ruthenium aluminide in P-6m2 by DFT (LDA) -> near-Fermi-level density of states (DOS, window half-width ≈ 0.2 eV) 0.533 states/eV per atom, average Fermi velocity 6.218 10⁵ m/s
Co3NiSi4 in R3, on the lattice of Co3PtSi4 by optB88-vdW -> near-Fermi-level density of states (DOS, window half-width ≈ 0.2 eV) 0.414 states/eV per atom
FeMnNaO4 in Imma by LAK -> largest on-site spin moment 4.117 μB
GeN4SiZn2 in P21, +3% biaxial strain in (001), no Poisson relaxation by DFT-PBEsol -> energy relative to the unstrained structure 26.28 meV atom⁻¹, mean biaxial stress (tension positive) 12.39 GPa
NbP5Ta4 in P-6m2 by DFT-PBEsol -> elastic stiffness coefficient c44 211.5 GPa, Poisson's ratio (Hill) 0.246, polycrystalline P-wave velocity 6.081 km/s, transverse sound velocity v_t of the polycrystalline aggregate 3.529 km/s, Debye temperature (elastic) 467.7 K
cuprous fluoride in P63mc by DFT-PBE (remark: doubtful: the gap is so narrow that the bands may be crossed or inverted) -> calculated min. direct gap 0.405 eV
ZnSiO3 in Ibam, +2.4% uniaxial strain along [001] by PET-OMat-S (machine-learned potential) -> volume 14.4 Å3/atom; vs experimental value: unstrained ZnSiO3 (C2/c): volume = 11.05 Å³/atom (diffraction)
Ge2HfO6Ti in Fm-3m by DFT-HSE06 -> calculated min. direct gap 2.900 eV